DFT results

DFT (PBEsol) predicts that ordered Pt2Si0.5Ge0.5 (P-6m2) has a volume of 14.9 Å3/atom.
PET-OMAD-S (machine-learned potential) predicts that BiSb (R3m) has a frequency of the lowest Γ-point optical mode (negative values denote imaginary frequencies) of 82.55 cm⁻¹.
GW (G₀W₀@PBE) gives ordered Ga0.5Al0.5BN2 (Amm2) (+2% axial strain in the [100] direction) a calculated E_gap of 4.48 eV.
PBEsol0 predicts that ordered InTe0.5Se0.5 (R3m) has a calculated E_gap of 0.90 eV.
optB88-vdW predicts that BiGaGeSe4 (I-4m2) has a volume of 27.0 Å3/atom.
MACE-MPA-0 (machine-learned potential) gives SrPbHf2O6 (Pmm2) a frequency of the lowest Γ-point optical mode (negative values denote imaginary frequencies) of 38.16 cm⁻¹.
DFT (r2SCAN) predicts that NbP (Fm-3m) has a density of electronic states g(E) within roughly 0.2 eV on either side of the Fermi level of 0.701 states/eV per atom.
DFT (r2SCAN) gives Fe2NiPt (Pmmm) a total magnetic moment per atom of 1.74 Bohr magnetons per atom.
DFT (PBEsol) gives a free-standing 2D crystal of MoSe2 (uniaxial strain εyy = -1.2%, y in-plane and ⊥ shortest lattice vector) an EA of 3.75 eV.
DFT (LDA) gives ordered Si0.125Ge0.875 (P-43m) (ε_biax = +0.8% in the (111) plane) a volume of 21.8 Å3/atom.
PET-OMat-S+D3(BJ) (machine-learned potential) gives Al2O5Si (C2/c) an E − E(P-1) of 66.73 meV/atom.
DFT (PBE) gives BrCl2Rb3 (P-6m2) (remark: without LO-TO splitting) a highest-frequency Γ mode without LO–TO splitting of 149 cm⁻¹.
PET-OMat-S+D3(BJ) (machine-learned potential) gives wurtzite SZn a volume of 19.5 Å3/atom. Experiment gives it a volume of 19.81 Å³/atom (diffraction).
r2SCAN+D3(BJ) predicts that ordered GaSe0.75S0.25 (P3m1) has a ⟨dNN⟩ of 2.419 angstrom, a length of lattice vector a of 3.710 angstrom, a cell length c of 15.93 angstrom and a Ga-site bond length averaged over the 4 nearest neighbours of 2.426 angstrom.
revPBE gives cubic CaO3Si perovskite (Pm-3m) a bulk modulus K of 191 GPa. When it is measured, the bulk modulus is 232 GPa (perovskite, 298 K, isothermal).
DFT (LDA) predicts that Mo2Se3Te (P3m1) (+0.75% biaxial strain in the (0001) plane) has a volume of 20.7 Å3/atom.
DFT (PBE) predicts that OS3Tl2Y2 (Pm) (ε_biax = -1% in the (001) plane) (remark: doubtful) has an effective mass of electrons of 0.66 mₑ.
DFT (PBEsol) predicts that ClCsHK (P4mm) (+2.4% axial strain in the [001] direction) has a volume of 33.4 Å3/atom.
rev-vdW-DF2 gives Pb4S2SeTe (Pmm2) (at 2 GPa) a volume of 27.5 Å3/atom.
MACE-MPA-0 (machine-learned potential) gives LiSbTe2 (Pnnm) a volume of 29.2 Å3/atom.
SCAN predicts that TiH (P42/mmc) (at 10 GPa) has a density of electronic states g(E) within roughly 0.2 eV on either side of the Fermi level of 0.445 states/eV per atom and an average vF of 2.643 10⁵ m/s.
DFT (PBE) predicts that a free-standing 2D crystal of S2Zr (biaxial strain ε∥ = +2%) has an energy difference ΔE with respect to the unstrained lattice of 8.361 meV/atom and a mean in-plane 2D stress (positive = tensile) of 1.652 N/m.
DFT (PBEsol) gives Pd (Fm-3m) an elastic constant C44 of 77.13 GPa, a ν (Hill average) of 0.382, a longitudinal acoustic velocity (polycrystalline average) of 4.771 km/s, a transverse elastic wave velocity in the polycrystal of 2.086 km/s and a Debye temperature ΘD from the average sound velocity of 287.0 K. Experiment gives it a C44 of 71.2 GPa (fcc, 0 K), a Poisson's ratio of 0.39 (polycrystal, 295 K), a longitudinal speed of sound of 4.68 km/s, a transverse speed of sound of 1900 m/s (fcc) and a Debye temperature of 274 K (fcc).
rVV10 predicts that LuIn2GaO6 (P-6m2) (remark: doubtful) has a direction-averaged hole mass mh (harmonic mean) of 2.165 mₑ.